DFT results

1. TiTaNbC3 (I4mm), -1.6% biaxial strain in the (001) plane: GGA-PBEsol average volume per atom 10 A^3/atom
2. RuNiGe2 (P21), (010)-plane biaxial strain: -2.4%: PET-OMat-S (machine-learned potential) average volume per atom 14 A^3/atom
3. Ga2AsSb (R3m), on the lattice of In2AsSb: GGA-PBE (remark: without LO-TO splitting) top zone-centre optical mode 178 1/cm
4. TiNbSi2 (Cmmm), (001)-plane biaxial strain: -1.2%: GGA-PBE average volume per atom 15 A^3/atom
5. orthorhombic tridymite (silica) (C2221), -2.4% [100] uniaxial strain: GGA-PBE (remark: without LO-TO splitting) top zone-centre optical mode 1219 1/cm [experiment: unstrained SiO2 (rutile (stishovite), P42/mnm): highest zone-centre phonon 967 cm⁻¹ (Raman scattering)]
6. alpha-silicon nitride (P31c): HSE06@PBE computed min. direct gap 6.198 eV [experiment: optical gap 5.6 eV (powder, diffuse reflectance edge)]
7. BaNiOSe (Cmcm): DFT-LDA computed bandgap 0.0 eV
8. Ba2ZrVS6 (P-3m1), biaxially strained by +1.5% in the (11-20) plane, cell otherwise fixed: CHGNet 0.3.0 (machine-learned potential) strain energy Es 2.084 meV per atom, average in-plane stress (σxx + σyy)/2 (tensile > 0) 0.829 GPa
9. Ag2BiGaO4 (P-3m1): DFT-LDA wavenumber of the lowest-lying optical phonon at the Brillouin zone centre (negative if imaginary) 11.44 1/cm
10. Al3AsSb2 (Imm2): GGA-PBE average volume per atom 28 A^3/atom
11. ordered Ga0.8Al0.2P0.4As0.6 (R3m), (0001)-plane biaxial strain: +1%: PET-OMAD-S (machine-learned potential) strain energy Es 2.101 meV per atom, average in-plane stress (σxx + σyy)/2 (tensile > 0) 1.528 GPa
12. FeCoNi2 (Cm): GGA-PBE density of states within about 0.2 eV of the Fermi energy 0.823 states/eV per atom, Fermi-surface average of vF 3.124 10⁵ m/s, electron spin polarization in an energy window around EF -62.91 %, max. atomic spin moment ms 2.685 Bohr magnetons
13. Ti5Nb (Pmmm), (010)-plane biaxial strain: +1.2%: GGA-PBE maximum first-shell bond length around titanium 3.102 Å, strain along the (010) plane normal -2.041 %
14. WMoS3Se (Cm), +3% biaxial strain in the (100) plane: PBE+D3(BJ) (remark: doubtful: the gap is so narrow that the bands may be inverted) hole effective mass (harmonic mean over directions) 0.616 m_0
15. ordered CrAl0.5Ga0.5O3 (R3): DFT-LDA (remark: not the ground state; doubtful: it includes the strain energy of another functional's geometry) ΔEf -2.4 eV atom⁻¹
16. BiSbS3, freestanding sheet: HSEsol computed bandgap 1.2 eV
17. La2Co2AlAs (P4mm), (001)-plane biaxial strain: +1.5%: GGA-PBE density of states within about 0.2 eV of the Fermi energy 0.674 states/eV per atom, electron spin polarization in an energy window around EF 7.96 %, max. atomic spin moment ms 0.667 Bohr magnetons, strain energy Es 3.238 meV per atom, average in-plane stress (σxx + σyy)/2 (tensile > 0) 1.655 GPa
18. PtSSe, freestanding sheet: DFT-LDA computed min. direct gap 1.597 eV
19. Ge4S7Se (R3m): GGA-PBE average volume per atom 21 A^3/atom
20. PbTi2SnO6 (P4/mmm): RPBE computed bandgap 1.3 eV
21. Be3ZnO3Se (Pm): GGA-PBEsol (remark: doubtful) hole effective mass (harmonic mean over directions) 0.418 m_0
22. Pb2TiRuO6 (P4/mmm): GGA-PBEsol wavenumber of the lowest-lying optical phonon at the Brillouin zone centre (negative if imaginary) -60.39 1/cm
23. SrMnPbBi (I4/mmm): GGA-PBEsol (remark: not the ground state) average volume per atom 29 A^3/atom
24. Ga3Al3As2PSb3 (P31c): PET-OMat-S+D3(BJ) (machine-learned potential) bulk elastic modulus 61 GPa
25. ZrVN2 (P4/mmm), in the unit cell of ZrTiN2: MACE-MPA-0 (machine-learned potential) polycrystalline shear modulus in the Voigt-Reuss-Hill approximation 93.61 GPa, Young's modulus (Voigt–Reuss–Hill average) 241.2 GPa, elastic tensor component C11 326.0 GPa, elastic tensor component C12 122.5 GPa, elastic tensor component C13 117.8 GPa, elastic tensor component C33 339.6 GPa
26. CdZn4O5 (Imm2): GGA-PBE electron effective mass 0.10 m_0
27. ReNi2Si (Fm-3m), in the unit cell of MnNi2Si: GGA-PBEsol mean nearest-neighbour distance 2.438 Å, mean Re-site bond distance (CN = 8) 2.438 Å
28. zinc blende gallium antimonide (F-43m), +2% [001] uniaxial strain: r²SCAN strain energy Es 2.198 meV per atom, axial stress under uniaxial loading (tensile positive) 1.345 GPa
29. simple cubic bismuth: DFT-LDA bulk elastic modulus 55 GPa [experiment: Bi (R-3m): bulk modulus 31.5 GPa (300 K)]
30. nickel oxide (NiO) (R-3m), +2% strain along the [11-20] axis, no transverse cell relaxation: GGA-PBEsol mean nearest-neighbour distance 2.060 Å, shortest bond length from Ni to its first coordination sphere 2.060 Å, maximum first-shell bond length around nickel 2.081 Å
31. ordered Zr0.5Ti0.5Si2 (F222), +2.25% shear, axes [010] and [100]: GGA-PBE density of states within about 0.2 eV of the Fermi energy 0.365 states/eV per atom, strain energy Es 2.376 meV per atom, shear stress 2.147 GPa
32. TaZrS4 (P2/m): PBE+D3(BJ) average volume per atom 20 A^3/atom